Calculated properties

| compound | space group | system | theory | remark | result | experiment |
|---|---|---|---|---|---|---|
| NaLaS2 | I41/amd | (110) surface, 6.1 Å film | PBEsol | - | calculated bandgap 1.90 eV | - |
| InGaAlP₃ (010) surface | Cm | 4.0 Å thin film | WC | doubtful: it includes the strain energy of another functional's geometry | E_surf 0.70 J/m² | - |
| ZrSiSe | P4/nmm | (100) surface, 7.2 Å film | SCAN | - | CBM depth below vacuum 4.65 eV | - |
| KH₂N (100) surface | P4₂/ncm | 5.0 Å thin film | r2SCAN | - | E_surf 0.13 J/m² | - |
| In₃NPAs (010) surface | Cm | 8.1 Å thin film | r2SCAN | - | E_surf 0.65 J/m² | - |
| wurtzite CdS | - | neutral V_Cd, periodic cell with 36 atoms | PBEsol | - | average nearest-neighbor outward relaxation at the defect site -0.113 Å; maximum host-atom displacement 0.161 Å | - |
| BaSrPI | R3m | neutral Iᵢ, 28-atom host supercell, chemical potentials taken from the elemental phases | PBE | doubtful: it includes the strain energy of another functional's geometry | formation enthalpy 0.69 eV | - |
| layered perovskite K₂NiF₄ | - | - | PBE | - | maximum local spin moment 1.593 Bohr magnetons | ordered moment = 2 μB (K2NiF4 type, for Ni) |
| LiI | - | (110) film, about 11 Å thick, with Cl for the outermost I | PBE | - | mean nearest-neighbour (NN) spacing 2.667 Å; thickness between the outermost atoms 7.960 Å; nearest-neighbour separation between a substitutional atom and the host film 2.491 Å | - |
| HfZrTiN3 | Imm2 | (010) surface, 8.9 Å film | rVV10 | doubtful: it includes the strain energy of another functional's geometry | E_surf 1.64 J/m² | - |
| CsCl-type LaHg (110) surface | - | 13.8 Å thin film | PET-OMAD-S (machine-learned potential) | - | E_surf 0.65 J/m² | - |
| Ag₅PS₄Cl₂ | Amm2 | - | MACE-MPA-0 (machine-learned potential) | - | cell volume per atom 22.6 Å^3/atom | volume = 21.53 Å³/atom (diffraction) |
| Bi2Te3 | R-3m | sheet, 2 layers | LDA | - | CBM depth below vacuum 4.76 eV | Bi2Te3 (R-3m): electron affinity = 5.2 eV |
| ordered GaTe₀.₅S₀.₅ | R3m | 2D slab, 4-layer stack | SCAN | doubtful | CBM depth below vacuum 5.71 eV | - |
| rhombohedral GeTe | - | - | HSE06@PBE | - | calculated maximum gap around the Fermi energy 0.692 eV; calculated energy gap between occupied and unoccupied states 0.692 eV | band gap = 0.6 eV (distorted rock salt) |
| fluorite-type PtAl2 | Fm-3m | (110) surface, 8.4 Å film | PBEsol | doubtful: it includes the strain energy of another functional's geometry | E_surf 1.47 J/m² | - |
| AlBN2 | - | (11-20) film, about 7 Å thick, with Sb for the outermost N | PBE+D3(BJ) | - | valence band maximum below the vacuum level 4.94 eV | - |
| TaWMo₂Se₈ | Pmm2 | neutral Ta_Mo (site 2 of 2), periodic cell with 24 atoms | optB88-vdW | doubtful | DOS near EF (about ±0.4 eV) 0.404 states/eV per atom | - |
| LiNiO2 | I41/amd | Mg substituting for Li, 1 in 8 | r2SCAN | - | DOS near EF (about ±0.4 eV) 0.292 states/eV per atom | - |
| Si2C | Imm2 | (100) surface, 4.8 Å film | PBEsol | - | WF 5.13 eV | - |
| GeSnO4 | P21 | - | PBE0@PBE | - | calculated bandgap 4.80 eV | - |
| GeSi₂N₄ | R3m | neutral Si_Ge (6-fold site), periodic cell with 28 atoms | PBE+D3 | - | calculated maximum gap around the Fermi energy 2.848 eV; calculated energy gap between occupied and unoccupied states 2.848 eV | - |
| wurtzite InAs | P63mc | (11-20) surface, 6.4 Å film | r2SCAN | - | calculated bandgap 1.33 eV | InAs (wurtzite, P63mc): band gap = 0.44 eV (nanostructure, 300 K, polarized photocurrent spectroscopy) |
| rh-In₂O₃ (0001) surface | - | 7.3 Å thin film | PBEsol | - | CBM depth below vacuum 5.17 eV | In2O3 (Ia-3): electron affinity = 4.5 eV |
| FeB-type TiSi | Pnma | - | PBE | - | a-axis length 6.537 Å; unit-cell edge length b 3.646 Å; length of lattice vector c 5.009 Å | a = 6.55, b = 3.64, c = 4.99 Å (published cell of synthetic TiSi, on the paper's own axes) |
| Sn₂PbSi | P2₁/m | Ga_Pb, on 1 of 8 sublattice sites | PBEsol | - | DOS near EF (about ±0.4 eV) 0.197 states/eV per atom | - |
| YNi₂B₂C (100) surface | I4/mmm | 5.3 Å thin film | PBE+rVV10L | - | DOS near EF (about ±0.2 eV) 0.542 states/eV per atom | - |
| ordered Ga₀.₅Al₀.₅Sb₀.₅As₀.₅ (112̄0) surface | R3m | 6.3 Å thin film | r2SCAN | - | mean nearest-neighbour (NN) spacing 2.495 Å; film thickness t from the outermost nuclear positions 4.890 Å; shortest interatomic distance 2.423 Å | - |
| GeSi₈C₃ | Cm | - | PBE | - | a-axis length 9.697 Å; unit-cell edge length b 3.404 Å; length of lattice vector c 11.98 Å | - |
| 2H-SiC (101̄0) surface | P6₃mc | slab thickness 13.3 Å, H-passivated | HSE06@PBE | - | calculated direct band gap 3.980 eV | bulk SiC (3C, F-43m): smallest direct gap = 6.0 eV (298 K) |
| In₃GaSbBi₃ | Pmm2 | - | rev-vdW-DF2 | - | DOS near EF (about ±0.4 eV) 0.386 states/eV per atom | - |
| HfSeTe | P3m1 | 2D slab, 2-layer stack | rev-vdW-DF2 | doubtful | WF 5.04 eV | - |